First-principles data

ZrMn3Pd12 in P4/mmm was studied in PBEsol, where its net magnetic moment μ equals 0.8 μB per atom.
Within PBEsol, YPd4Cu2Ga in R-3m is found to have an atomic volume of 15 Å³ per atom.
Within LDA, carbon dioxide in Pbcn (under 4.5 GPa pressure) (remark: doubtful: the pseudopotential, basis or grid may have caused an error) is found to have an average electron effective mass of 2.11 m0.
CsCuCoS2 in I-4m2 (+4.5% [001] uniaxial strain, lateral dimensions fixed) was studied in PBEsol, where its mean nearest-neighbor separation equals 2.562 Å, its shortest Co nearest-neighbour distance equals 2.310 Å and its longest center-to-vertex distance in the Co coordination polyhedron equals 2.310 Å.
Within LDA, TaNb4N5 in R-3m is found to have a density of states within about 0.2 eV of the Fermi energy of 0.474 states/eV per atom.
Al5PSb4 in I-4 (under 3 GPa pressure) was studied in r2SCAN, where its isotropic shear modulus μ (Hill approximation) equals 36.05 GPa, its VRH Young's modulus equals 93.05 GPa, its C11 equals 114.7 GPa, its C12 equals 49.69 GPa and its C13 equals 57.74 GPa.
Within HSEsol, KNiGaF6 in P312 (++− spin pattern) is found to have a net magnetic moment μ of 0.1 μB per atom.
Within rev-vdW-DF2, TlNbOBr4 in C2 is found to have a theoretical VBM–CBM gap of 1.0 eV.
Within ωB97X, scheelite-type calcium molybdenum oxide in I4_1/a (+6.75% shear, axes [110] and [001]) is found to have a theoretical VBM–CBM gap of 10.2 eV. As measured, unstrained CaMoO4 (I41/a) has a band gap of 4.76 eV (single crystal, optical absorption edge).
Co2Hf3Si4 in C2/m was studied in PET-OMat-S (machine-learned potential), where its isotropic shear modulus μ (Hill approximation) equals 76.87 GPa, its VRH Young's modulus equals 199.3 GPa, its Hill-averaged Poisson ratio equals 0.296, its polycrystalline P-wave velocity equals 5.318 km/s, its polycrystalline transverse sound velocity equals 2.862 km/s and its Debye temperature derived from elastic moduli equals 385.3 K.
Within PBEsol, PtPdGeSi in Pm (+2% [001] uniaxial strain, lateral dimensions fixed) is found to have a theoretical VBM–CBM gap of 0.0 eV.
Within PET-OMat-S (machine-learned potential), V3Pd in Pm-3m is found to have a C11 of 155.2 GPa, a C12 of 180.0 GPa and a C44 of 47.10 GPa.
Within PBEsol+DMFT, Pb2FeNbO6 in Fm-3m (+1.6% axial strain in the [110] direction) (remark: not the ground state) is found to have a theoretical VBM–CBM gap of 2.4 eV. Experiment gives unstrained PbFe0.5Nb0.5O3 (perovskite, Cm) a band gap of 2.55 eV (powder, UV-Vis spectroscopy).
Within v2-sregTM, FeCo2Rh in C2/m is found to have a theoretical VBM–CBM gap of 0.0 eV.
Within PBEsol, Ti2In3 in P4/m is found to have a softest optical mode frequency at q = 0 (negative if unstable) of 96.83 cm-1.
Within PBEsol, Li2HgSiSSe3 in Cm (remark: without LO-TO splitting) is found to have a highest-frequency Γ mode without LO–TO splitting of 491 cm-1.
In2Al5P6As in R3m (+1.5% equibiaxial strain in (11-20)) was studied in HSE06, where its theoretical E_g^dir equals 2.498 eV, its strain-induced change in total energy equals 5.162 meV atom⁻¹ and its average in-plane normal stress (+ tensile, − compressive) equals 2.478 GPa.
AgTePSe in R3m was studied in PET-MAD-S 1.6 (machine-learned potential) (remark: without LO-TO splitting), where its highest-frequency Γ mode without LO–TO splitting equals 331 cm-1.
MoPt2Se5Te in Cm (+1.5% axial strain in the [010] direction) was studied in HSE06, where its theoretical VBM–CBM gap equals 0.5 eV.
Within r2SCAN, Mg2Zn3S4Se in Imm2 is found to have an atomic volume of 21 Å³ per atom.
AuCu7 in Fm-3m was studied in PBEsol, where its K_0 equals 168 GPa.
K3Mg2F7 in I4/mmm was studied in PBEsol, where its absorption edge at α = 10 μm⁻¹ equals 8.060 eV, its reflectivity R(λ = 589 nm) equals 3.438 %, its refractive index at 589 nm equals 1.455, its k at 589 nm equals 0.000, its refractive index at 193 nm equals 1.580 and its k at 193 nm equals 0.000.
Within PBEsol, LiK2F6 in P-62m (remark: doubtful: a missing or small moment may come from starting with too little spin, or none) is found to have a density of states within about 0.2 eV of the Fermi energy of 1.864 states/eV per atom.
Within LAK, GaAl4N2P3 in I-4m2 (+0.5% uniaxial strain along [001]) is found to have a theoretical E_g^dir of 0.511 eV.
Within MACE-MPA-0 (machine-learned potential), MoGaO4 in Cmmm (remark: doubtful: it relaxed to a cell whose proportions differ from the given one's by over 8%) is found to have an atomic volume of 11 Å³ per atom.
USbAs in P4/nmm was studied in WC, where its net magnetic moment μ equals 0.5 μB per atom.
Within PBEsol+DMFT, Nb4WCr3N4 in Amm2 is found to have a long-time d-shell moment in the paramagnet (maximum over sites) of 0.126 Bohr magnetons, a largest instantaneous d-shell magnetic moment of 1.943 Bohr magnetons and a quasiparticle mass enhancement 1/Z of 1.175.
V3NiN in Pm-3m was studied in WC, where its density of states within about 0.2 eV of the Fermi energy equals 0.955 states/eV per atom.
Within PBEsol, TiWPtSi3 in Amm2 is found to have a density ρ of 9.920 g/cc, a mean nearest-neighbor separation of 2.526 Å, a lattice parameter a of 3.262 Å, a unit cell dimension b of 4.075 Å, a lattice parameter c of 12.87 Å and an average W-site bond length (14 nearest neighbors) of 2.831 Å.
In6AlP3As4 in R3m (under 2 GPa pressure) was studied in r2SCAN, where its lattice parameter a equals 3.864 Å, its lattice parameter c equals 67.57 Å, its density ρ equals 6.321 g/cc, its mean nearest-neighbor separation equals 2.724 Å, its shortest As nearest-neighbour distance equals 2.781 Å and its longest center-to-vertex distance in the As coordination polyhedron equals 2.823 Å.
Within TASK, half-Heusler TiPtGe in F-43m is found to have an orientationally averaged effective hole mass (harmonic average) of 0.560 m0.
Within PBEsol, Sr12Si3GeO4 in Pm (+3% axial strain in the [001] direction) is found to have an atomic volume of 25 Å³ per atom.